Calculated properties

Li3SrMnN3 (R-3) | hybrid DFT (HSE06) | calculated least direct gap: 2.67 eV; vs experimental value: band gap 1.11 eV (powder, diffuse reflectance)
AgCrSe₂ (silver chromium diselenide) (R3m, No. 160) | DFT (r2SCAN) (remark: the magnetic order is undecided) | largest atomic moment: 2.93 μB | magnetisation: 0.41 T | lead of parallel spins over the best other order: -2 meV per magnetic atom; vs experimental value: ordered moment 2.53 μB (hexagonal delafossite-type, polar R3m, for Cr, 1.5 K, neutron powder diffraction), saturation moment per atom 0.7 μB (hexagonal delafossite-type, polar R3m, single crystal, in a saturating field, pulsed-field magnetization)
AcSCl (F4̄3m, No. 216) | hybrid DFT (HSE06) | calculated band gap: 4.7 eV
Sc₃WN₅ (R3̄, No. 148) | DFT (r2SCAN) | shear modulus: 50 GPa | Young's modulus: 131 GPa
CuGa2Si4O12 (C2) | r2SCAN+U+rVV10 | bulk modulus: 60 GPa
Cs₈K₄La₄H₃F₂₁ (021) surface (P1̄, No. 2) | DFT (r2SCAN) | surface energy: 0.3 J/m2
Ca₃Fe₂Te₂O₁₂ (110) surface (I4₁/acd, No. 142) | DFT (r2SCAN) | surface energy: 1.0 J/m2
Bi₂SbAsO₈ (P1̄, No. 2) | hybrid DFT (HSE06) | calculated band gap: 4.1 eV